Computed values

CoTe (P6₃/mmc)
functional: r2SCAN
cell volume per atom: 17.2 Å³/atom

HfWN (P3m1)
functional: r2SCAN
cell volume per atom: 13.6 Å³/atom

MgCu₂Ge (Fm3̄m)
functional: AM05
cell volume per atom: 14.1 Å³/atom

alpha-Ca, +2% biaxial strain in the (111) plane
functional: PBE+D4
cell volume per atom: 42.5 Å³/atom
experiment: unstrained Ca (Fm-3m): volume = 43.34 Å³/atom (diffraction)

D022 TiAl3 (I4/mmm), at 6 GPa
functional: rVV10
cell volume per atom: 15.1 Å³/atom

TiNbCAs (P4/mmm)
functional: MACE-MPA-0 (machine-learned potential)
cell volume per atom: 14.1 Å³/atom

cooperite (PtS), at 16 GPa
functional: r2SCAN
cell volume per atom: 17.0 Å³/atom
experiment: PtS (P42/mmc) at ambient pressure: volume = 18.36 Å³/atom (diffraction)

TiSiC₂ (P3m1), +1% uniaxial strain along [1-100]
functional: MACE-MPA-0 (machine-learned potential)
cell volume per atom: 11.7 Å³/atom

marcasite-type FeP2 (Pnnm)
functional: PET-OMAD-S (machine-learned potential)
cell volume per atom: 12.3 Å³/atom

hexagonal close-packed Re, +2.4% biaxial strain in the (0001) plane
functional: EAM (force field)
cell volume per atom: 15.2 Å³/atom
experiment: unstrained Re (P63/mmc): volume = 14.71 Å³/atom (diffraction)

GaP, +1.6% biaxial strain in the (001) plane
functional: r2SCAN
cell volume per atom: 20.6 Å³/atom
experiment: unstrained GaP (F-43m): volume = 20.24 Å³/atom (diffraction)

B1 PbTe
functional: LDA
cell volume per atom: 32.1 Å³/atom
experiment: volume = 33.36 Å³/atom (120 K, diffraction)

CsIn (Fd3̄m)
functional: r2SCAN
cell volume per atom: 39.8 Å³/atom

ordered Cd₀.₅Zn₀.₅Se (P4̄m2)
functional: PET-MAD-S 1.6 (machine-learned potential)
cell volume per atom: 25.6 Å³/atom

HfMoSi4 (P4/mmm)
functional: MACE-MPA-0 (machine-learned potential)
cell volume per atom: 14.4 Å³/atom

L12-ordered Au₃Ag
functional: PBEsol
cell volume per atom: 16.9 Å³/atom

ordered In₀.₅Al₀.₅P (P3m1), -4.5% biaxial strain in the (0001) plane
functional: SCAN
cell volume per atom: 21.3 Å³/atom

zinc-blende CdSe (F-43m)
functional: PET-OMAD-S (machine-learned potential)
cell volume per atom: 28.1 Å³/atom
experiment: CdSe (P63mc): volume = 28.05 Å³/atom (diffraction)

B2 CoAl (Pm3̄m), -0.5% biaxial strain in the (001) plane
functional: EAM (force field)
cell volume per atom: 13.1 Å³/atom

HfTi₂B₆ (R3̄m)
functional: PBE
cell volume per atom: 9.1 Å³/atom

ZrNbC (R3m)
functional: PET-MAD-S 1.6 (machine-learned potential)
cell volume per atom: 15.7 Å³/atom

hcp Hf (P63/mmc)
functional: PBE
cell volume per atom: 22.6 Å³/atom
experiment: volume = 22.38 Å³/atom (diffraction)

delafossite CuScO₂ (R3̄m)
functional: BLYP
cell volume per atom: 13.5 Å³/atom
experiment: volume = 12.75 Å³/atom (diffraction)

AlSb (F-43m), -3% biaxial strain in the (110) plane
functional: PBE+D3
cell volume per atom: 28.6 Å³/atom
experiment: unstrained AlSb (F-43m): volume = 28.86 Å³/atom (diffraction)

TiWRuAg (P4mm)
functional: MACE-MPA-0 (machine-learned potential)
remark: doubtful: it relaxed to a cell whose proportions differ from the given one's by over 8%
cell volume per atom: 15.8 Å³/atom

InN, at 1.5 GPa
functional: AM05
cell volume per atom: 15.4 Å³/atom
experiment: InN (P63mc) at ambient pressure: volume = 15.39 Å³/atom (diffraction)

MgAu₂ (Fd3̄m)
functional: PBEsol
cell volume per atom: 18.9 Å³/atom

zinc-blende Sn₀.₅Ge₀.₅
functional: PBE
cell volume per atom: 29.9 Å³/atom

Pd₃Rh (Pm3̄m)
functional: PET-OMAD-S (machine-learned potential)
cell volume per atom: 14.3 Å³/atom

rock-salt HfN, +3% uniaxial strain along [001]
functional: PBEsol
cell volume per atom: 11.6 Å³/atom
experiment: unstrained HfN (Fm-3m): volume = 11.53 Å³/atom (diffraction)

HfTaC₂ (P4/mmm)
functional: PET-OMAD-S (machine-learned potential)
cell volume per atom: 11.5 Å³/atom

zinc-blende AlP, -0.8% biaxial strain in the (110) plane
functional: LDA
cell volume per atom: 19.8 Å³/atom